## ordered Mg0.5Cd0.5Te in P-4m2
full matrix elements in PBEsol, on HSE06's bands results
electron mobility calculated with full electron–phonon matrix elements: 560 cm2/V·s

## Li3O4Sb in P2/c
r2SCAN results
maximum directional lattice thermal conductivity at 300 K from the Boltzmann transport equation with r2SCAN: 5.31 W/m·K

## Cd2TeSe in P-4m2, gap: G0W0, wavelength: 589, thickness: 500
G0W0@r2SCAN (with r2SCAN's spin-orbit coupling added) results
calculated band gap with SOC: 1.38 eV
calculated lowest direct gap minus fundamental gap (SOC included): 0.00 eV

## BaHgO2 in R-3m
HSE06 results
calculated bandgap energy: 4.0 eV

## rutile F2Mg in P42/mnm
r2SCAN results
remark: without LO-TO splitting
highest-frequency Γ mode without LO–TO splitting: 517 cm⁻¹
experiment: highest zone-centre phonon 515 cm⁻¹ (polarized Raman scattering at room temperature)

## Ba3O9Ru2 in R-3m
r2SCAN results
crystal density: 6.53 g/cm³
energy relative to competing phases: 15 meV per atom
cohesive energy Ec: 5.18 eV atom⁻¹
electronic DOS g(EF): 0.48 per eV per atom

## Sr2CaWO6 in P21/c, (111) surface
r2SCAN+rVV10 results
surface energy per unit area: 1.4 J/m2

## MgS3Zn2 in Cmc21
DD-r2SCANH with spin-orbit coupling results
calculated bandgap energy: 4.6 eV

## C14 TiZn2 in P63/mmc
r2SCAN results
largest atomic magnetic moment: 1.09 Bohr magnetons
saturation magnetisation μ_0M_s: 0.36 T
Fermi-level spin polarization magnitude: 5 %
energy of the lowest non-ferromagnetic order relative to the ferromagnetic state: 51 meV per magnetic atom

## La3Ir in Pnma, (031) surface
r2SCAN results
work function φ: 2.9 eV

## ScPtGa in Pnma
r2SCAN+rVV10 results
crystal density: 10.05 g/cm³
energy relative to competing phases: -64 meV per atom
cohesive energy Ec: 5.60 eV atom⁻¹
electronic DOS g(EF): 0.42 per eV per atom

## TaRu7 in P-6m2
r2SCAN results
formation energy: -0.1 eV atom⁻¹

## gamma-GeMg2O4
Boltzmann equation in the hybrid HSE06 results
κC/(κP + κC) at 300 K (phonon BTE, HSE06): 2.25 %
max/min LTC anisotropy at 300 K (DFT-HSE06 + BTE): 1.00
phonon thermal conductivity κph at 300 K in the direction of poorest heat conduction, calculated with HSE06: 31.2 W/m·K
HSE06-BTE average phonon linewidth normalized by frequency at 300 K: 0.87 %
direction-averaged lattice thermal conductivity κ_lat at 300 K from the HSE06 phonon BTE: 31.18 W/m·K

## MgAl2O4 spinel in Fd-3m
r2SCAN results
remark: without LO-TO splitting
highest-frequency Γ mode without LO–TO splitting: 769 cm⁻¹
experiment: highest zone-centre phonon 782 cm⁻¹ (cubic spinel, single crystal, Raman spectroscopy)

## AlGePt in F-43m
r2SCAN results
magnetization M: 0.0 μ_B/atom

## LaGaTe2 in Pmc21
r2SCAN+rVV10 results
volume per atom: 31 Å3/atom

## chalcopyrite As2MgSi, temperature: 300, mass of: Mg, mass: 65.4
Boltzmann equation in the hybrid HSE06, with Mg's mass set to 65.4 results
coherence fraction κC/κL at 300 K (HSE06 phonon BTE, one element's mass changed): 1.09 %
four-phonon scattering fraction for heat-carrying phonons at 300 K (BTE, HSE06, one element's mass changed): 8.9 %
phonon mean free path at 50% cumulative lattice thermal conductivity at 300 K (BTE, HSE06, one element's mass changed): 185.2 nm
lattice thermal conductivity along the a axis at 300 K from the Boltzmann transport equation using HSE06, with the mass of one element altered: 13.03 W/m·K
lattice thermal conductivity along the b axis at 300 K from the Boltzmann transport equation in HSE06 with the atomic mass of one element changed: 13.03 W/m·K
c-axis κL at 300 K (HSE06, phonon BTE, one element's mass modified): 11.79 W/m·K

## PbS2 in Fd-3m
r2SCAN results
G-modulus: 19 GPa
E-modulus: 47 GPa

## Al2O7Si2 in C2/c
HSE06, without spin-orbit coupling results
calculated photodiode Eg: 7.25 eV

## TaMoTe4 in Pmn21
Ziman's formula (on r2SCAN's electron-phonon coupling, with PBEsol's spin-orbit correction) results
temperature coefficient of the phonon-limited resistivity at 300 K (r2SCAN, with any spin-orbit correction): 0.351 % per K

## NbRhSb in Pnma
r2SCAN results
bulk modulus K: 180 GPa

## HfCrB4 in Cmmm
r2SCAN results
G-modulus: 224 GPa
E-modulus: 521 GPa

## Ba4LaO5 in I4
r2SCAN+rVV10, for the best-conducting or the mean polarisation results
energy of the lowest-lying plasmon mode for the most conducting or the mean polarization: 1.57 eV

## CaCoN(001) in P42/mmc
r2SCAN results
surface energy per unit area: 1.4 J/m2